Simulation summary

Ca2SnO4 (Pbam), +1.5% biaxial strain in the (010) plane; PBEsol+D3(BJ); calculated electronic band gap: 2.60 eV [measured: unstrained Ca2SnO4 (Pbam): band gap 5.05 eV]
ZrIrNiSn (R3m, No. 160), -1.2% strain applied along the [11-20] axis; HSE06; calculated electronic band gap: 0.00 eV
Lu$_{2}$Si$_{2}$O$_{7}$ (Fd-3m, No. 227); optPBE-vdW; calculated electronic band gap: 5.20 eV [measured: Lu2Si2O7 (C2/m): optical gap 7.15 eV (10 K, exciton peak in synchrotron VUV luminescence excitation)]
Sc$_{3}$CoCu$_{2}$Al$_{3}$ (P-62m, No. 189); AM05; calculated electronic band gap: 0.00 eV
ZnPbSeTe (P3m1, No. 156); HSE06; calculated electronic band gap: 1.07 eV
TiMo$_{2}$TaS$_{8}$ (P-6m2, No. 187), +1.6% uniaxial deformation along [1-100], cell otherwise fixed; rev-vdW-DF2; calculated electronic band gap: 0.00 eV
CuGaOSe (P3m1, No. 156), at 7.5 GPa; HSE03; calculated electronic band gap: 0.70 eV
Sn3GeSi2 (C222); SCAN; calculated electronic band gap: 0.30 eV
AgAlS2 (P3m1), +1.5% shear strain between [1-100] and [0001]; HSE06; calculated electronic band gap: 2.85 eV [measured: unstrained AgAlS2 (chalcopyrite, I-42d): band gap 3.13 eV]
RbLaV2O6 (Fm-3m); LDA; calculated electronic band gap: 0.00 eV
CdAuF5 (P-1), -0.75% biaxial strain in the (001) plane; GLLB-SC; calculated electronic band gap: 3.67 eV
Cd$_{2}$Zr$_{3}$O$_{8}$ (C2/m, No. 12); HSE06; calculated electronic band gap: 4.81 eV
InS (Pnnm, No. 58); BLYP; calculated electronic band gap: 1.42 eV [measured: band gap 1.9 eV (orthorhombic)]
LuAuSi (P-6m2, No. 187), +2.25% uniaxial deformation along [0001], cell otherwise fixed; HSE06; calculated electronic band gap: 0.00 eV
Hf$_{2}$Sn$_{3}$Se$_{10}$ (C2/m, No. 12), under biaxial strain of -0.75% in the (001) plane; vdW-DF2; calculated electronic band gap: 0.00 eV
SnSi2 (P6422); HSE06; calculated electronic band gap: 0.00 eV
Cr$_{2}$TeO$_{6}$ (P4$_{2}$/mnm, No. 136), spins antiparallel between neighbouring (100) planes; r²SCAN; calculated electronic band gap: 1.12 eV
Na$_{2}$ThAs$_{2}$ (P-3m1, No. 164), in the Na$_{2}$ThP$_{2}$ lattice; r²SCAN; calculated electronic band gap: 1.62 eV
GeSb (Pmna, No. 53), in the SnSb lattice; r²SCAN+SOC; calculated electronic band gap: 0.00 eV
C$_{10}$H$_{6}$As$_{4}$O$_{4}$ (Fmmm, No. 69), under biaxial strain of +2.4% in the (001) plane, other dimensions fixed; HSE06+D3(BJ); calculated electronic band gap: 0.00 eV
Rh$_{4}$NiPtAl$_{6}$ (C2/m, No. 12); HSE06; calculated electronic band gap: 0.00 eV
GdNi$_{2}$P$_{2}$ (I4/mmm, No. 139), -1.6% strain applied along the [100] axis; PBEsol; calculated electronic band gap: 0.00 eV
SrTeSe$_{2}$ (P4mm, No. 99); LDA; calculated electronic band gap: 0.00 eV
Pd$_{3}$Ni$_{3}$GeSi$_{5}$ (P4mm, No. 99), -3.6% strain applied along the [110] axis; HSE06; calculated electronic band gap: 0.00 eV
Mg$_{2}$ZnBN$_{3}$ (P6$_{3}$/mmc, No. 194), under biaxial strain of -2.25% in the (0001) plane; HSE06; calculated electronic band gap: 2.19 eV
Cs$_{2}$FeBrF$_{6}$ (I4/mmm, No. 139), spins antiparallel between neighbouring (001) planes; HSE06; calculated electronic band gap: 3.00 eV
ZrS$_{2}$I$_{2}$ (P-1, No. 2); HSE06+D3; calculated electronic band gap: 2.13 eV
Ti$_{3}$O (R32, No. 155), at 8 GPa; PBEsol+DMFT; calculated electronic band gap: 0.00 eV
InGa3Sb3As (R3m); vdW-DF2; calculated electronic band gap: 0.00 eV
Mn$_{2}$RuAuSb$_{2}$ (P-4m2, No. 115); mBEEF; calculated electronic band gap: 0.00 eV
PbSbSe₂I (C2/m), pressure: 6 GPa; HSE12; calculated electronic band gap: 1.38 eV
PdTe$_{5}$ (C2/m, No. 12), under biaxial strain of +1% in the (001) plane; HSE06; calculated electronic band gap: 0.00 eV